Simulation summary

crystal  space group  case  experiment  method  remark  result
cesium bromide (CsBr)  P63/mmc  -  CsBr (Pm-3m): electronic permittivity = 2.83, refractive index = 1.709 (at 500 nm, 300 K)  DFT (PBEsol)  -  ε∞ (isotropic average) 2.671; n∞ (orientational average) 1.634; Δn (ne − no) 0.027
B3AlP3As  Amm2  -  -  DFT (r2SCAN)  -  average volume per atom 14.4 Å3/atom
Ti-Ru compound TiRu2  Fd-3m  with the lattice vectors of TiCo2  -  DFT (PBEsol)  without LO-TO splitting  highest optical phonon frequency at Γ 533 cm⁻¹
Ag8SF6  R-3  +0.5% biaxial strain in the (10-10) plane  -  r2SCAN+rVV10  -  strain energy per atom 0.063 meV atom⁻¹; average in-plane normal stress (+ tensile, − compressive) 0.126 GPa
SrNiF6 (strontium nickel fluoride)  R-3m  -1.5% (11-20) biaxial strain  -  DFT (r2SCAN)  -  lattice strain perpendicular to the (11-20) planes 1.420 %
InB4PAs4  I-4  -  -  r2SCAN+rVV10  -  average volume per atom 15.4 Å3/atom
Hf-Pd-Ni-Al compound HfPdNiAl  P63mc  -  -  SOGGA  -  average volume per atom 15.2 Å3/atom
ReO3-type tungstic oxide  -  +3.6% (111) biaxial strain  -  hybrid DFT (HSE06)  without LO-TO splitting  highest optical phonon frequency at Γ 568 cm⁻¹
L12 Ir3Ti  Pm-3m  -  -  DFT (PBEsol)  -  VRH Poisson's ratio 0.264; longitudinal wave speed cL in a polycrystal 5.585 km/s; polycrystalline transverse sound velocity 3.163 km/s; θD^el 433.5 K
MgZn4S5  I-4m2  -  -  DFT (PBEsol)  -  average volume per atom 19.8 Å3/atom
SrHOBr  P63mc  -  -  DD-PBE0  -  calculated band gap Eg 7.25 eV
1T-SnSe2  P-3m1  +1.5% biaxial strain in the (0001) plane  unstrained SnSe2 (P-3m1): thermal conductivity = 6.9 W/(m K) (single crystal, in the basal plane, 300 K, laser flash), thermal conductivity = 0.9 W/(m K) (single crystal, along c, 300 K, laser flash)  r2SCAN+D3(BJ)  -  wavenumber of the lowest-lying optical phonon at the Brillouin zone centre (negative if imaginary) 123.8 cm⁻¹; orientation-averaged phonon thermal conductivity at 300 K 5.508 W m⁻¹ K⁻¹; in-plane (⊥ c) lattice thermal conductivity at 300 K 7.693 W m⁻¹ K⁻¹; c-axis κ_lat at 300 K 1.137 W m⁻¹ K⁻¹; isotropic average of the lattice thermal conductivity tensor at 300 K in the absence of isotopic disorder 5.599 W m⁻¹ K⁻¹